Simulation summary

Within LDA, Ta [Im-3m] is found to have a volume of 17.2 Å³ per atom. Experiment gives it a volume of 18.06 Å³/atom (diffraction).

ZrSnSSe<sub>3</sub> [Cm] (+1.6% biaxial strain in the (100) plane) was studied in r²SCAN+D3(BJ), where its longest distance from Sn to its first shell of neighbours equals 2.786 Å and its strain normal to the (100) plane equals -1.453 %.

NbAu [P4/mmm] was studied in PBEsol (remark: without LO-TO splitting), where its highest zone-center phonon frequency equals 189 cm⁻¹.

KTlBa<sub>2</sub>Br<sub>6</sub> [R3] was studied in sX-LDA, where its calculated band gap equals 4.74 eV.

Within PBEsol, Nb<sub>3</sub>Pt<sub>3</sub>Ge<sub>2</sub>Si [P-62m] is found to have a volume of 15.4 Å³ per atom.

Within r2SCAN, LaAg<sub>2</sub>Pb<sub>2</sub> [I4/mmm] is found to have a density of states within about 0.2 eV of the Fermi level of 0.262 states/eV per atom.

CHBr<sub>3</sub> [P6<sub>3</sub>] (at 3 GPa) was studied in rVV10 (remark: doubtful), where its hole mass (harmonic mean over directions) equals 0.916 m_e.

Hf<sub>2</sub>Rh [I4/mmm] (on the lattice of Ti2Rh) was studied in rSCAN, where its density of states within about 0.2 eV of the Fermi level equals 0.498 states/eV per atom and its mean Fermi velocity equals 4.594 10⁵ m/s.

Within PET-OMat-S (machine-learned potential), Ta<sub>2</sub>Nb<sub>2</sub>Ru<sub>5</sub>Co [Cm] (Cm order with 60% unlike pairs) is found to have a volume of 15.3 Å³ per atom.

Within rev-vdW-DF2, GeC [P63/mmc] (-1.2% uniaxial strain along [0001]) is found to have a volume of 15.9 Å³ per atom.

Within LDA, BaTa<sub>4</sub>S<sub>6</sub> [P4/mmm] (remark: doubtful: it includes the strain energy of another functional's geometry) is found to have a formation energy of -1.18 eV per atom.

Within PET-MAD-S 1.6 (machine-learned potential), ordered InP<sub>0.5</sub>As<sub>0.5</sub> [Pm] (remark: without LO-TO splitting) is found to have a highest zone-center phonon frequency of 313 cm⁻¹.